Crystal; Space group; System; measured; Functional; Result
Bi4Se4IBr2Cl; Cm, no. 8; -; -; SevenNet-l3i5+D3(BJ) (machine-learned potential); cell volume per atom 31.6 Å^3/atom
Al2Ga5As4Sb3; R3m, no. 160; (10-10) plane strained biaxially by -1.5%; -; GAM; "strain energy 4.251 meV per atom; direction-averaged in-plane stress σ_ip (positive for tension) -1.637 GPa"
Li2RbF3; Immm, no. 71; -; -; PBEsol; bulk modulus K 49 GPa
gamma-MoC; -; (10-10) plane strained biaxially by +3%; unstrained MoC (phase not stated): band gap 0 eV (a metal, no gap); HSE06; calculated E_g 0.00 eV
Nb2N; Pnnm, no. 58; -; -; SevenNet-0 (machine-learned potential); cell volume per atom 13.7 Å^3/atom
Cu3N; Pm-3m; +1.5% biaxial strain in the (001) plane; unstrained Cu3N (Pm-3m): volume 13.87 Å³/atom (diffraction); HSE06; cell volume per atom 14.2 Å^3/atom
Ag2La2O5; C2/m, no. 12; -; -; r2SCAN; DOS within ~0.2 eV of E_F 0.265 states/eV per atom
HfTi3C4; Cmmm; -; -; HISS; calculated E_g 0.00 eV